Calculated properties

Task: estimate the DFT (PBEsol) result for tetragonal B₂NP in I4̄2d (ε_biax = +1.5% in the (110) plane, all other strains zero).
Answer: conduction-band effective mass 0.34 m₀

In the lab, unstrained ZnS (2H, P63mc) shows a band gap of 3.91 eV (2 K, gap at Gamma).
Task: estimate the rSCAN result for hexagonal zinc(II) sulfide (ε_biax = -0.75% in the (0001) plane).
Answer: calculated smallest direct gap 2.799 eV

Task: estimate the DFT (PBE) result for orthorhombic Ga (elemental gallium) in Cmce (under 20 GPa pressure).
Answer: near-Fermi-level density of states (DOS, window half-width ≈ 0.2 eV) 0.143 states/eV per atom

Task: estimate the DFT (PBEsol) result for trigonal BaGaGeH in P3m1.
Answer: elastic constant C33 63.89 GPa, elastic constant C44 43.73 GPa, Poisson's ratio (Voigt–Reuss–Hill average) 0.187, polycrystalline longitudinal elastic wave velocity v_l 4.226 km/s, polycrystalline transverse sound velocity 2.621 km/s and θ_D^el 314.7 K

Task: estimate the DFT (r2SCAN) result for cubic SrCd in Pm3̄m ([001]–[110] shear strain: +3.38%).
Answer: near-Fermi-level density of states (DOS, window half-width ≈ 0.2 eV) 0.689 states/eV per atom, mean Fermi speed 6.236 10⁵ m/s, E_strained − E_unstrained 2.404 meV per atom and stress in shear 0.692 GPa

Experimentally, C (Fd-3m) has a smallest direct gap of 7.06 eV (extrapolated to 0 K, by spectroscopic ellipsometry, on type IIa diamond, or 7.14 eV by another analysis of the spectra).
Q: What does WC give for cubic diamond (carbon) (ε_biax = +1.6% in the (001) plane)?
A: The calculated smallest direct gap is 5.169 eV.

In the lab, LiF (Fm-3m) at ambient pressure shows a volume of 8.17 Å³/atom (diffraction).
Q: What does PET-OMAD-S (machine-learned potential) give for LiF (lithium fluoride) (under 10 GPa pressure)?
A: The volume is 7 Å^3/atom.

Q: What does DFT (r2SCAN) give for tetragonal TaWGe₄ in P4/mmm (remark: without LO-TO splitting)?
A: The highest phonon wavenumber at q = 0 (without LO–TO splitting) is 256 cm^-1.

Q: What does DFT (r2SCAN) give for AlB2-type titanium diboride (ε_biax = -1% in the (0001) plane)?
A: The c-axis resistivity scaling figure of merit (ρ_0λ) is 25.29 10⁻¹⁶ Ω m², the E_strained − E_unstrained is 3.752 meV per atom and the average in-plane stress (tensile positive) is -7.282 GPa.

Q: What does PBE+D3(BJ) give for NaCl (table salt) (ε_[110] = -1.6%, uniaxial)?
A: The E_strained − E_unstrained is 0.590 meV per atom and the uniaxial stress σ (positive in tension) is -0.615 GPa.

Q: What does DFT (LDA) give for InAlP2 in P-4m2?
A: The harmonic average of the effective mass of holes over crystal directions is 0.239 m₀.

Task: estimate the DFT (PBEsol) result for tetragonal strontium dicarbide.
Answer: elastic constant C11 89.59 GPa, elastic constant C12 32.57 GPa, elastic constant C13 15.19 GPa, elastic constant C33 196.2 GPa and elastic constant C44 -3.79 GPa

Q: What does DFT (PBEsol) give for trigonal TiMoGe in P3m1?
A: The θ_D^el is 244.8 K.

In experiments on unstrained NbN (cubic, Fm-3m), the resistivity is 58 μΩ cm.
Task: estimate the DFT (PBEsol) result for WC-type niobium mononitride (ε_biax = +2% in the (112̄0) plane) (remark: doubtful).
Answer: room-temperature resistivity 31 micro-ohm cm

Task: estimate the PET-OMAD-S (machine-learned potential) result for cubic Y₃PbC in Pm3̄m.
Answer: polycrystalline longitudinal elastic wave velocity v_l 4.813 km/s, polycrystalline transverse sound velocity 2.996 km/s and θ_D^el 346.1 K

Task: estimate the DFT (PBEsol) result for CsCl-type ScRu (ε_biax = +0.5% in the (001) plane).
Answer: near-Fermi-level density of states (DOS, window half-width ≈ 0.2 eV) 0.905 states/eV per atom, mean Fermi speed 5.277 10⁵ m/s, intraband plasma frequency ω_p (isotropic average) 7.451 eV, ω_p (basal plane) 7.426 eV, ω_p ∥ c 7.500 eV and product of resistivity and electron mean free path, averaged over directions 6.376 10⁻¹⁶ Ω m²